DFT results

Crystal	Symmetry	System	Functional	Cell volume per atom [Å³ per atom]	experiment
SrGaB₂O₆	R3̄	(0001) plane strained biaxially by +1%	PET-OMat-S (machine-learned potential)	12	-
Ti3Fe2Ga3	P-62m	-	DFT-r2SCAN	14	-
VClBr₃	Pmn2₁	pressure: 1 GPa	HSE06+D3(BJ)	29	-
chalcopyrite MgSiAs2	I-42d	-	DFT-PBEsol	23	-
Sr2Ag2CoO2S2	I4/mmm	-	DFT-PBEsol	16	-
ordered Mg₀.₂₅Cd₀.₇₅O	P4̄3m	uniaxial [110] strain of -1.5%	HSE12	15	-
ScGeIO₆	P312	-	MACE-MPA-0 (machine-learned potential)	14	-
kesterite Cu2ZnSnSe4	I-4	-0.5% biaxial strain in the (100) plane	PET-OMat-S (machine-learned potential)	24	unstrained Cu2ZnSnSe4 (I-42m): volume = 22.93 Å³/atom (diffraction)
NbB3	R-3m	-	DFT-r2SCAN	10	-
tantalum arsenide (TaAs)	I4₁md	uniaxial [001] strain of +1.5%	DFT-PBEsol	17	-
Cd₃AlGa₂Sb₃Te₃	Cm	-	DFT-PBEsol	31	-
NH₄At	Imm2	(001) plane strained biaxially by -1%	DFT-PBEsol	17	-